Simulation summary

r2SCAN run on GaB2N2P in I-4m2, +2.4% biaxial strain in the (001) plane finished: volume = 10 Å^3/atom
LDA run on Cu3AlGa2O6 in C2/m finished: volume = 10 Å^3/atom
r2SCAN run on ordered Ge0.5Si0.5O2 in #82 finished: volume = 15 Å^3/atom
PBEsol run on NaCl-type ScSe, +0.75% uniaxial strain along [110] finished: volume = 20 Å^3/atom; vs lab value: unstrained ScSe (Fm-3m): volume = 20.09 Å³/atom (diffraction)
PET-OMAD-S (machine-learned potential) run on ordered Zr0.5Ti0.5N in #166 finished: volume = 11 Å^3/atom
LDA run on half-Heusler PdTiGe, at 5 GPa finished: volume = 16 Å^3/atom; vs lab value: PdTiGe (P-62m) at ambient pressure: volume = 15.52 Å³/atom (293 K, diffraction)
r2SCAN run on KO3Br in #160, at 4.5 GPa finished: volume = 15 Å^3/atom; vs lab value: KO3Br (R3m) at ambient pressure: volume = 16.95 Å³/atom (diffraction)
PET-OMAD-S (machine-learned potential) run on SnTiMg2O6 in #146 finished: volume = 11 Å^3/atom